compound & space group & system & functional & result & experimental value \\
\hline
PdP2 & C2/c & - & DFT-PBE & volume per atom 17.1 Å^3/atom & - \\
trigonal VSSe & #156 & freestanding sheet, 2 layers & DFT (LDA) & density of states within about 0.2 eV of the Fermi energy 0.820 states/eV per atom & - \\
rhombohedral MgTiO₃ (magnesium titanate) & #155 & - & DFT-PBEsol & volume per atom 10.2 Å^3/atom & MgTiO3 (R-3): volume = 10.25 Å³/atom (diffraction) \\
Si3GeSn2 & Imm2 & (100) surface, 6.1 Å film, hydrogen-capped & PET-OMat-S (machine-learned potential) & surface energy referenced to the bulk and molecular H₂ 0.109 J/m2 & - \\